Calculated properties

At the r²SCAN level, Ba2LaInO5 [Pna2_1, No. 33] shows an E_form of -2.77 eV atom⁻¹. At the HSE level, InTiSbO6 [P4_2nm, No. 102] shows an E_form of -2.06 eV atom⁻¹. At the r²SCAN+rVV10 level, LiAuSn [P6_3/mmc, No. 194] shows an E_form of -0.42 eV atom⁻¹. At the r²SCAN level, LiPt4Ga8 [Pm-3m] shows an E_form of -0.64 eV atom⁻¹. At the r²SCAN+rVV10 level, K2HBr5 [Fmmm, No. 69] shows an E_form of -1.05 eV atom⁻¹. According to r²SCAN, LiCaN [Pnma, No. 62] has an E_form of -0.78 eV atom⁻¹. Measurements on it find a formation enthalpy of -217 kJ/mol (powder, high-temperature oxide melt drop solution calorimetry). At the r²SCAN+rVV10 level, RbNaZnTe2 [Cccm, No. 66] shows an E_form of -0.95 eV atom⁻¹. At the r²SCAN+rVV10 level, CsHgScI6 [I-4, No. 82] shows an E_form of -1.04 eV atom⁻¹. At the rev-vdW-DF2 level, lutetium carbodiimide (Lu2(CN2)3) [C2/m, No. 12] shows an E_form of -0.83 eV atom⁻¹. According to HSE, phosphorus pentoxide (P2O5) [Fdd2, No. 43] has an E_form of -2.04 eV atom⁻¹. Experimentally, it has a formation enthalpy of -3096 kJ/mol for P4O10 (orthorhombic, 298 K). At the r²SCAN+D4 level, diselenium dichloride (Se2Cl2) [Aea2, No. 41] shows an E_form of -0.24 eV atom⁻¹. At the r²SCAN level, Sr2Pd4P3 [I-4m2] shows an E_form of -0.97 eV atom⁻¹. At the r²SCAN+rVV10 level, NaAgTe [P4/nmm, No. 129] shows an E_form of -0.64 eV atom⁻¹. According to r²SCAN, Na2(N3)Cl [C2/m, No. 12] has an E_form of -0.78 eV atom⁻¹. According to r²SCAN, CuPN2 [R-3m, No. 166] has an E_form of -0.12 eV atom⁻¹. According to r²SCAN+rVV10, La2BCN [I4mm, No. 107] has an E_form of -0.87 eV atom⁻¹.